Calculated properties

Sn3TiS4Se4 (space group No. 156) / optB86b-vdW (remark: doubtful: the gap is so narrow that the bands may be crossed or inverted) / calculated smallest direct gap 0.294 eV
1T-HfSe2 (space group P-3m1), +1.5% biaxial strain in the (0001) plane / GW (G0W0@LDA) / calculated smallest direct gap 1.888 eV; vs lab value: unstrained HfSe2 (1T, P-3m1): smallest direct gap 2.02 eV (reflectivity)
ordered Al0.25In0.75P (space group No. 215), +1% uniaxial strain parallel to [110] / GW (G0W0@PBEsol) / calculated smallest direct gap 1.744 eV; vs lab value: Al0.25In0.75P (alloy, P63mc): band gap 2.05 eV (nanostructure, 300 K, cathodoluminescence)
ordered In0.75Ga0.25Se (space group No. 156), (0001) plane strained biaxially by +0.5% / GLLB-SC / calculated smallest direct gap 0.747 eV
α-quartz SiO2 (space group No. 154) / WC / calculated smallest direct gap 6.014 eV; vs lab value: SiO2 (P42/mnm): optical gap 8.75 eV (single crystal, 290 K, optical absorption threshold)
AlGa2In3N6 (space group No. 156), +3% uniaxial strain parallel to [11-20] / PBE / calculated smallest direct gap 0.244 eV
Al2YLaO6 (space group No. 44), (001) plane strained biaxially by +1.5% / PBEsol / calculated smallest direct gap 4.197 eV
ZnCd2SeTe2 (space group No. 156) / GW (G0W0@PBE) / calculated smallest direct gap 1.018 eV
ZrGeSiO6 (space group No. 3) / r²SCAN / calculated smallest direct gap 5.265 eV
ZrO2 (space group No. 137), (001) plane strained biaxially by +1% / HSE06@PBE / calculated smallest direct gap 6.008 eV; vs lab value: ZrO2 (tetragonal, P42/nmc): smallest direct gap 5.87 eV (film, nanostructure, 5 nm layers in Al2O3 nanolaminate, Al2O3 absorption subtracted, optical transmission and reflection)
GaBP2 (space group No. 115), constrained to the AlBP2 lattice / HSE06+D3(BJ) / calculated smallest direct gap 1.537 eV
GeSiAs2Cl2 (space group No. 5), (001) plane strained biaxially by +1.5% / HSE06@PBE / calculated smallest direct gap 1.784 eV
Li2GeO3 (space group Cmc21), +0.5% biaxial strain in the (010) plane / HSE06@PBE / calculated smallest direct gap 5.404 eV; vs lab value: unstrained Li2GeO3 (Cmc21): optical gap 6.0 eV
ZnMgLi4SiGeO8 (space group No. 6) / HSE06 / calculated smallest direct gap 5.777 eV
La4HfTi3O14 (space group R-3m), -2.4% biaxial strain in the (0001) plane / r²SCAN / calculated smallest direct gap 3.534 eV
Sn8S3Se3Te2 (space group No. 6) / r²SCAN / calculated smallest direct gap 0.700 eV
GeSi2O6 (space group No. 5), (100) plane strained biaxially by +0.5% / HSE06@PBE / calculated smallest direct gap 6.472 eV
CuPt-ordered InP0.5As0.5, +1% uniaxial strain parallel to [0001] / PBE0 / calculated smallest direct gap 1.181 eV
TiZrHfO6 (space group No. 156) / PBE / calculated smallest direct gap 1.996 eV
In2Cu3ScO6 (space group No. 12) / HSE03 / calculated smallest direct gap 2.187 eV
AlGaIn2O6 (space group No. 8), -2% uniaxial strain parallel to [010] / HSE06@PBE / calculated smallest direct gap 3.190 eV
AlIn3Cu4O8 (space group No. 10), -1% uniaxial strain parallel to [001] / PBEsol / calculated smallest direct gap 0.642 eV
ZrNBr, 2D sheet / HSE06 / calculated smallest direct gap 3.149 eV
BaTiO3 (space group Amm2) / LDA / calculated smallest direct gap 2.158 eV; vs lab value: BaTiO3 (P4mm): smallest direct gap 3.05 eV (298 K, optical absorption)
ScYO3 (space group No. 194) / SCAN / calculated smallest direct gap 3.659 eV
Ta2ZrPbSe8 (space group No. 8) / AM05 (remark: doubtful: the gap is so narrow that the bands may be crossed or inverted) / calculated smallest direct gap 0.485 eV
Cu2LiNaSe2 (space group No. 71), (001) plane strained biaxially by +2% / PBE0 / calculated smallest direct gap 2.671 eV
ScIn5N6 (space group No. 157) / PBE0 / calculated smallest direct gap 2.310 eV
CdBa3F8 (space group No. 6) / HSE06@PBE / calculated smallest direct gap 7.039 eV
KO3Br (space group No. 160), (0001) in-plane biaxial strain of -3%, no out-of-plane cell relaxation / GW (G0W0@PBE) / calculated smallest direct gap 6.342 eV
YAuS2 (space group No. 156) / HSE06 / calculated smallest direct gap 0.840 eV
Zr2Sr3O7 (space group No. 139) / HSE06 / calculated smallest direct gap 5.032 eV